EAM (force field) run on Al2Cu [P-3m1], +4.5% biaxial strain in the (11-20) plane (remark: doubtful: it relaxed to a cell whose proportions differ from the given one's by over 8%; without LO-TO splitting) finished: highest phonon wavenumber at q = 0 (without LO–TO splitting) = 235 cm⁻¹
MACE-MPA-0 (machine-learned potential) run on CdSO4 [I-4] finished: atomic volume = 19 Å³/atom [observed: CdSO4 (Pmn21): volume 12.12 Å³/atom (diffraction)]
DFT-r2SCAN run on Nb4TaVC2N4 [Cm] finished: atomic volume = 11 Å³/atom
DFT-PBE run on MgAg [Cmcm] finished: density of states within about 0.2 eV of the Fermi energy = 0.304 states/eV per atom, mean Fermi speed = 11.57 10⁵ m/s
PET-OMat-S (machine-learned potential) run on ZrAs [F-43m] finished: energy relative to the P63/mmc phase = 705.3 meV atom⁻¹
DFT-PBE run on La2YLuO6 [Pm] (remark: doubtful) finished: E_form = -3.4 eV/atom
PBE0 run on PbZn3SeSTe2 [Cm], at the lattice parameters of CdZn3SeSTe2 finished: calculated direct band gap = 2.571 eV
DFT-PBEsol run on Fe2BiCl, freestanding sheet finished: density of states within about 0.2 eV of the Fermi energy = 0.456 states/eV per atom, spin polarization near the Fermi level = 16.81 %, largest single-site spin moment (m_max) = 2.462 μ_B